Computed values

According to GGA-PBEsol, kesterite Cu2ZnSnSe4 in I-4 (-1.5% uniaxial strain along [001]) has an energy relative to the unstrained cell of 0.618 meV/atom and a uniaxial stress, positive in tension of -0.553 GPa.
At the GGA-PBE level, Ta₃Al₅ in No. 47 (+2.4% biaxial strain in the (010) plane) shows a density of states within about 0.2 eV of the Fermi level of 0.468 states/eV per atom, an energy relative to the unstrained cell of 11.78 meV/atom and a mean in-plane stress, positive in tension of 4.838 GPa.
At the SevenNet-l3i5 (machine-learned potential) level, La₄N₂Se₃ in No. 58 shows a volume of 26.3 Å³/atom.
At the GGA-PBE level, Nd₆Ni₁₆Al₇ in No. 225 shows a lattice constant a of 12.23 Å.
At the PBE+D3 level, inverse spinel magnesium orthostannate in No. 74 (+1.5% shear strain between [010] and [001]) shows an energy relative to the unstrained cell of 0.790 meV/atom and a shear stress of 1.392 GPa.
At the optB88-vdW level, MoHfP₂ in No. 164 (+2.4% uniaxial strain along [11-20]) shows a volume of 16.5 Å³/atom.
In experiments on TiAg (P4/nmm), a = 2.903 Å. According to GGA-PBEsol, TiAg in P4/nmm has a density of 7.891 g/cm³, a mean distance to the nearest neighbour of 2.750 Å, a lattice constant a of 3.227 Å, a lattice constant c of 6.293 Å and a mean distance from the Ag site to its 9 nearest neighbours of 2.814 Å.
According to GGA-PBE, CuInSn2P4 in I-4 (+2.4% uniaxial strain along [001]) has a volume of 24.6 Å³/atom.